Calculated properties

| compound | space group | system | method | mean atomic volume [Å3/atom] | experimental value |
|---|---|---|---|---|---|
| rhombohedral Ni3Au3Sn2 | R-3m | (11-20) biaxial strain, ε = +0.75% | PET-OMat-S (machine-learned potential) | 16.7 | - |
| orthorhombic InAl3P2As2 | Pmm2 | - | DFT-r2SCAN | 22.9 | - |
| orthorhombic GaAl3N4 | Pmm2 | - | MACE-MPA-0 (machine-learned potential) | 10.3 | - |
| tetragonal Ba122 | I4/mmm | - | DFT-PBE | 20.2 | volume = 20.43 Å³/atom (293 K, diffraction) |
| HfWO5 | Pm | +2.4% uniaxial strain along [001] | DFT-r2SCAN | 13.8 | - |